First-principles data

Compound & Space group & Functional & Remark & Result & experimental value \\
\hline
K3O6OsSr2 & C2/m, monoclinic & DFT-r2SCAN & - & electron density of states mass 11 m_e; effective density of conduction states at 300 K 9.2e+20 per cm³; distance to the next conduction band of its spin 0.00 eV; hole mass 8.5 m_e; hole density of states mass 15 m_e; effective density of valence states at 300 K 1.5e+21 per cm³ & - \\
Ag9Al2Sr3 & Immm, orthorhombic & DFT-r2SCAN & - & formation energy -0.19 eV per atom & - \\
Ga3HfPt4Sr2 & P-4m2, tetragonal & DFT-r2SCAN & - & plasma frequency 3.22 eV; rms Fermi velocity 3.40 ×10⁵ m/s; resistivity times mean free path 17.9 ×10⁻¹⁶ Ω m²; lowest plasma frequency 1.52 eV; highest plasma frequency 3.80 eV; resistivity times mean free path along best axis 12.8 ×10⁻¹⁶ Ω m² & - \\
CuGeO3 (copper germanate) & C2/m, monoclinic & DFT-HSE06 & - & calculated band gap 3.94 eV & CuGeO3 (orthorhombic chain germanate, Pmma): band gap = 3.5 eV (optical absorption) \\
C28H22N2Nd2O18 & P-1, triclinic & r2SCAN+rVV10 & - & distance to the next valence band 0.15 eV & - \\
P3SZr2 & P4mm, tetragonal & DFT-r2SCAN & - & field gradient Vzz (S) -3.51 ×10²¹ V/m²; field gradient's asymmetry (S) 0.00; quadrupole coupling size (S) 5.90 MHz; highest NQR line (S) 2.95 MHz & - \\
DyK3La2Te6 & C2/m, monoclinic & DFT-HSE06 & 4f levels left out & calculated least direct gap 2.57 eV; calculated band gap with spin-orbit coupling 1.86 eV; calculated least direct gap with spin-orbit coupling 2.45 eV & - \\
Ag4P8Si & I4_1/a, tetragonal & DFT-r2SCAN & - & mean Bader basin volume (Ag) 20.1 Å³; mean Bader basin volume (Si) 8.7 Å³; mean Bader basin volume (P) 19.7 Å³ & - \\